DFT results

[r²SCAN+rVV10] cubic diamond (carbon), (111) surface plane, 16.5 Å thick hydrogen-passivated film: calculated energy gap = 2.94 eV; vs experiment: bulk C (diamond, Fd-3m): band gap = 5.4 eV (298 K)
[HSE06@PBE] Hf3SSe5 (space group Cm), two-dimensional crystal, 2L: calculated energy gap = 1.27 eV
[GGA-PBE] CdSiN2 (space group R3m), (11-20) surface, 9.4 Å film: calculated energy gap = 0.39 eV
[GGA-PBEsol] sodium hexafluoroarsenate(V) (space group Fm-3m), (001) surface plane, slab thickness = 8.1 Å: calculated energy gap = 5.28 eV
[vdW-DF-cx] CN2Ti3 (space group P-3m1), (10-10) surface plane, slab thickness = 10.5 Å: calculated energy gap = 0.00 eV
[PBE+D3(BJ)] γ-indium(II) selenide (space group R3m): calculated energy gap = 0.29 eV; vs experiment: band gap = 1.26 eV (γ, single crystal, 300 K, direct)
[GGA-PBE] RhNiAl2 (space group P4/mmm), (110) surface, 10.4 Å film: calculated energy gap = 0.00 eV
[LDA] hexagonal WO3 (space group P6/mmm): calculated energy gap = 0.54 eV; vs experiment: WO3 (hexagonal, P6/mmm): band gap = 2.74 eV (nanostructure, UV-vis diffuse reflectance)
[revPBE] GaIn2SeTe2 (space group P3m1), (11-20) surface plane, slab thickness = 8.4 Å: calculated energy gap = 0.00 eV
[r²SCAN+D3(BJ)] PdPtSTe (space group R3m), sheet, 4 layers: calculated energy gap = 0.00 eV
[r²SCAN] ordered MoSe1.25S0.75 (space group Cm): calculated energy gap = 0.99 eV
[LDA] PbSnO2 (space group P4mm), sheet, 1 layer: calculated energy gap = 2.50 eV
[LDA] delta-iron monoselenide, (11-20) surface plane, slab thickness = 3.8 Å: calculated energy gap = 0.00 eV
[PBE0] ordered RuTe0.5Se1.5 (space group P2_1): calculated energy gap = 1.62 eV
[r²SCAN+D3(BJ)-ATM] ordered Zr0.5Ti0.5S3, two-dimensional crystal: calculated energy gap = 0.89 eV
[mBJ] zinc-blende indium monoarsenide: calculated energy gap = 0.63 eV; vs experiment: band gap = 0.35 eV (298 K)
[HSE] copper indium ditelluride (space group P-4m2), two-dimensional crystal, 2L: calculated energy gap = 1.28 eV; vs experiment: bulk CuInTe2 (I-42d): band gap = 1.06 eV
[r²SCAN] 4H-carborundum, (10-10) surface plane, 8.0 Å thick hydrogen-passivated film: calculated energy gap = 3.14 eV; vs experiment: bulk SiC (4H, P63mc): band gap = 3.26 eV (300 K)
[GGA-PBE] Au2Cu3Al5 (space group C2/m): calculated energy gap = 0.00 eV
[PBEsol+D3] Cd3Se2Te2Zn (space group Cmm2): calculated energy gap = 0.56 eV
[GLLB-SC] hexagonal cadmium(II) selenide, (10-10) surface plane, slab thickness = 14.9 Å: calculated energy gap = 2.08 eV; vs experiment: bulk CdSe (P63mc): band gap = 1.74 eV (300 K)
[PBE+D3] SnPbGe2 (space group P3m1), (11-20) surface, 4.5 Å film: calculated energy gap = 0.43 eV
[mBJ] As2BGa (space group Pmn2_1): calculated energy gap = 0.99 eV
[r²SCAN] AgW2 (space group P-3m1), (11-20) surface plane, slab thickness = 9.3 Å: calculated energy gap = 0.00 eV